DFT results

hybrid DFT (HSE06) run on pyrochlore Lu2V2O7 finished: maximum atomic magnetic moment μ_max = 0.82 Bohr magnetons, volume magnetization μ_0M = 0.19 T, min(E_non-FM) − E_FM = 5 meV per magnetic atom [experiment: ordered moment = 0.95 μB (powder, for V, 5 K, SQUID saturation moment per V), saturation moment per atom = 0.169 μB (pyrochlore, 4.2 K)]
r2SCAN+U+rVV10 run on Gd2CuO4 in I4/mmm finished: maximum atomic magnetic moment μ_max = 6.84 Bohr magnetons, volume magnetization μ_0M = 0.00 T, min(E_non-FM) − E_FM = -59 meV per magnetic atom
hybrid DFT (HSE06) run on Mn6SnO8 in Fm-3m finished: maximum atomic magnetic moment μ_max = 4.29 Bohr magnetons, volume magnetization μ_0M = 0.00 T, min(E_non-FM) − E_FM = -68 meV per magnetic atom
DFT (r2SCAN) run on tetragonal Co2Ni8OsPt9 in I4/m, tetragonal finished: maximum atomic magnetic moment μ_max = 2.23 Bohr magnetons, volume magnetization μ_0M = 0.71 T, Fermi-level spin polarization magnitude = 48 %, min(E_non-FM) − E_FM = 22 meV per magnetic atom
r2SCAN+U run on monoclinic LiNiVO4 in P2/c, monoclinic finished: maximum atomic magnetic moment μ_max = 1.68 Bohr magnetons, volume magnetization μ_0M = 0.00 T, min(E_non-FM) − E_FM = -2 meV per magnetic atom
DFT (r2SCAN) run on tetragonal MnRh5Al2 in P4/mmm, tetragonal finished: maximum atomic magnetic moment μ_max = 3.94 Bohr magnetons, volume magnetization μ_0M = 0.00 T, Fermi-level spin polarization magnitude = 0.00 %, min(E_non-FM) − E_FM = -13 meV per magnetic atom
r2SCAN+U run on triclinic Ti3O4 in P-1, triclinic finished: maximum atomic magnetic moment μ_max = 1.11 Bohr magnetons, volume magnetization μ_0M = 0.00 T
DFT (r2SCAN) run on monoclinic Gd4GaTe3 in P2/c, monoclinic (remark: the magnetic order is undecided) finished: maximum atomic magnetic moment μ_max = 7.11 Bohr magnetons, volume magnetization μ_0M = 0.01 T, Fermi-level spin polarization magnitude = 9 %, min(E_non-FM) − E_FM = -20 meV per magnetic atom
DFT (r2SCAN) run on tetragonal Cs2Gd5Au2As5 in I4/mmm, tetragonal (remark: the magnetic order is undecided) finished: maximum atomic magnetic moment μ_max = 7.04 Bohr magnetons, volume magnetization μ_0M = 0.00 T, Fermi-level spin polarization magnitude = 0.00 %, min(E_non-FM) − E_FM = -5 meV per magnetic atom
DFT (r2SCAN) run on Fe4Sb5Te3 in P1 finished: maximum atomic magnetic moment μ_max = 1.66 Bohr magnetons, volume magnetization μ_0M = 0.00 T, Fermi-level spin polarization magnitude = 1 %
DFT (r2SCAN) run on KMnS2 in C2/m finished: maximum atomic magnetic moment μ_max = 4.02 Bohr magnetons, volume magnetization μ_0M = 0.00 T, min(E_non-FM) − E_FM = -209 meV per magnetic atom
BEEF-vdW run on cubic CoNiBeSi in F-43m, cubic (remark: the magnetic order is undecided) finished: maximum atomic magnetic moment μ_max = 0.60 Bohr magnetons, volume magnetization μ_0M = 0.24 T, Fermi-level spin polarization magnitude = 20 %, min(E_non-FM) − E_FM = 14 meV per magnetic atom